Calculated properties

Formula	Symmetry	System	Method	Remark	Result	measured
Al2Cu	#139	at 9 GPa	PBE	-	density of states within about 0.2 eV of the Fermi level 0.362 states/eV per atom	-
Zn6AlSb	#166	-	PBE	-	density of states within about 0.2 eV of the Fermi level 0.349 states/eV per atom	-
VCrS4	#187	-	optB86b-vdW	-	density of states within about 0.2 eV of the Fermi level 0.323 states/eV per atom; spin polarisation near the Fermi level -28.05 %; largest spin moment on one atom 0.701 μB	-
L12 LuAl3	Pm-3m	-	PBE	-	density of states within about 0.2 eV of the Fermi level 0.342 states/eV per atom; Drude plasma energy (mean over directions) 6.052 eV; resistivity times mean free path, ρλ (mean over directions) 12.42 10⁻¹⁶ Ω m²	-
BiFeO3	Pm-3m	-	PBEsol+U	-	density of states within about 0.2 eV of the Fermi level 0.044 states/eV per atom; spin polarisation near the Fermi level 71.67 %; largest spin moment on one atom 4.508 μB	BiFeO3 (R3c): ordered moment = 3.9 μB (for Fe, give or take 0.2, including the spin that spreads onto neighbouring oxygen, at 5 K, by inelastic neutron scattering, on a single crystal)
GeSi3C3Sn	#25	-3% uniaxial strain along [100]	GFN1-xTB (tight binding)	-	density of states within about 0.2 eV of the Fermi level 0.180 states/eV per atom; energy relative to the unstrained cell 8.017 meV/atom; uniaxial stress, positive in tension -6.717 GPa	-
CuNiSeTe	#160	at 12 GPa	PBEsol	-	density of states within about 0.2 eV of the Fermi level 0.573 states/eV per atom; mean Fermi velocity 5.918 10⁵ m/s	-
TiWN2	#123	-	PBE	-	density of states within about 0.2 eV of the Fermi level 0.530 states/eV per atom; mean Fermi velocity 6.203 10⁵ m/s	-
NaRhPtBi	F-43m	-	PBE	-	density of states within about 0.2 eV of the Fermi level 0.876 states/eV per atom; mean Fermi velocity 2.707 10⁵ m/s	-
CuPt-type PtAg	-	-	PBEsol	-	density of states within about 0.2 eV of the Fermi level 0.399 states/eV per atom; mean Fermi velocity 8.399 10⁵ m/s; shear modulus (Hill average) 66.06 GPa; Young's modulus (Hill average) 178.5 GPa; energy relative to the P63/mmc structure -10.02 meV/atom; Poisson's ratio (Hill average) 0.351	-
Ru7Co	Amm2	-	LDA	-	density of states within about 0.2 eV of the Fermi level 0.943 states/eV per atom	-
ordered InP0.5Sb0.5	#156	+0.5% biaxial strain in the (11-20) plane	SCAN	doubtful: the k-mesh, or the interpolation on it, may be too coarse	density of states within about 0.2 eV of the Fermi level 0.044 states/eV per atom	-